Compound  Space group  Case  Method  Remark  Result  measured
tetragonal K2NaMnCl6  I4/m, #87  neutral Cl_i, 30 atoms per supercell  HSE06  doubtful: the run may have ended in a false, metastable or unconverged electronic or spin state  calculated maximum gap around the Fermi energy 1.829 eV; calculated energy gap between occupied and unoccupied states 1.587 eV; total magnetization of the cell 13 μ_B  -
monoclinic Rb2Cu2Mn2Te3S  C2, #5  -  PBEsol+DMFT  not the ground state  largest local d moment surviving at long times in the paramagnet 4.748 μ_B; largest instantaneous d-shell magnetic moment 4.775 μ_B  -
CoPt2Al4  R-3m  (0001) surface, 20.3 Å film  r²SCAN+SOC  doubtful: the average over energy may be far from the value at the Fermi level itself, and can even change the other way  density of states within about 0.2 eV of the Fermi energy 0.159 states/eV per atom  -
trigonal Rb4AlIn3Bi4H4  P3m1, #156  -  LAK  doubtful: it includes the strain energy of another functional's geometry  formation energy -0.35 eV atom⁻¹  -
orthorhombic EuNiSi2  Cmcm, #63  (001) face, 4.0 Å slab  PBEsol  not the ground state  average nearest-neighbor distance 2.445 Å; film thickness t from the outermost nuclear positions 2.349 Å; minimum atomic pair distance r_min 2.221 Å  -
orthorhombic Al2PAs  C222, #21  Sn_As (site 2 of 2), 1 in every 18 substituted  PBEsol  doubtful: the moment doesn't fit the electron count, so bands are partly filled on this k-mesh  total magnetization of the cell 0.779 μ_B; highest spin moment of any atom 0.128 μ_B  -
CaCuAs  P63/mmc  Te substituting for As, 1 in 8  PET-OMat-S (machine-learned potential)  -  substitutional energy 0.37 eV  -
TaAu  -  (101)-oriented film, roughly 12 Å in thickness, a {111} face of the cubic parent, outermost tantalum substituted with vanadium  HSE06  doubtful: the result may owe much to the strain of another method's geometry  work function Φ 4.13 eV  -
orthorhombic In3As2P  Cmc21, #36  -  r2SCAN  -  electron effective mass m* 0.03 m_e  -
orthorhombic MgLa3Pt2AuIn2  Amm2, #38  -  r2SCAN  -  mean atomic volume 24.3 Å^3/atom  -
monoclinic Al2Ge2O7  C2/c, #15  -  r2SCAN  -  length of lattice vector a 7.161 Å; length of lattice vector b 7.741 Å; cell parameter along the c axis 9.723 Å; volumetric mass density 4.093 g/cc; average nearest-neighbor distance 1.741 Å; angle between the a and c axes of the conventional cell 110.4 °  a = 7.132, b = 7.741, c = 9.702 Å (diffraction structure refinement, on the paper's own axes)
La3RhAg2In3  P-62m  (10-10) surface, 13.0 Å film  HSE06  -  calculated VBM–CBM gap 0.00 eV  -
Hf3C2Si  P63/mmc  Ge substituting for Si, 25% Ge  PBEsol  -  density of states within about 0.4 eV of the Fermi energy 0.252 states/eV per atom  -
rhombohedral BaSrCuGe  R3m, #160  (11-20) face, 8.6 Å slab  r2SCAN  -  density of states within about 0.2 eV of the Fermi energy 0.601 states/eV per atom  -
monoclinic Zr4CuN2  P21/m, #11  neutral Va_Zr (4-fold site), 28 atoms per supercell  r2SCAN  -  average outward breathing displacement of the defect's nearest neighbours 0.199 Å; maximum change in position of a host atom 0.243 Å  -
tetragonal Ag4SnSb  P4/mmm, #123  (110) face, 5.2 Å slab  r²SCAN+D3(BJ)  -  surface formation energy 0.68 J/m^2  -
hexagonal Nb3S4  P63/m, #176  Li_Nb, 1 in every 12 substituted  r²SCAN+rVV10  -  density of states within about 0.4 eV of the Fermi energy 0.367 states/eV per atom  -
Mg10Zn3Ga3  P-62m  Sn substituting for Mg (next to 3 Ga, 2 Mg and 3 Zn), 1 in 20  vdW-DF3-opt2  doubtful: it includes the strain energy of another functional's geometry  substitutional energy 0.33 eV  -
tetragonal Ta2MoCo9  P4/mmm, #123  -  HSE06  -  density of states within about 0.4 eV of the Fermi energy 0.482 states/eV per atom  -
tetragonal NbVFe2  P4/mmm, #123  neutral Va_Nb, 32 atoms per supercell  PBEsol+DMFT  -  largest local d moment surviving at long times in the paramagnet 0.973 μ_B; largest instantaneous d-shell magnetic moment 1.970 μ_B  -
trigonal BaIrPdO6  P312, #149  (11-20) face, 7.8 Å slab  HSE12s  doubtful: this k-mesh is coarse for a metal  electron affinity χ 5.45 eV  -
orthorhombic La2OS2  Cmc21, #36  (010) face, 22.9 Å slab  r²SCAN+D4  -  electron affinity χ 2.63 eV  -
tetragonal Mg4Sc5Al  P4/mmm, #123  (110) face, 9.9 Å slab  HISS  -  work function Φ 3.92 eV  -
monoclinic Ba2Ge2AsP3  C2, #5  -  r2SCAN  -  mean atomic volume 26.6 Å^3/atom  -